DFT results

| Compound | Symmetry | Functional | Result | experimental value |
|---|---|---|---|---|
| NaH | Fm-3m | r²SCAN+D3(BJ) | longitudinal wave speed cL in a polycrystal 6.218 km/s; S-wave velocity of the polycrystalline material 3.974 km/s; θD from elastic constants 547.8 K | - |
| CuITe₂ | P2₁/c | PET-OMAD-S (machine-learned potential) | volume per atom 30 Å³/atom | volume = 30.99 Å³/atom (diffraction) |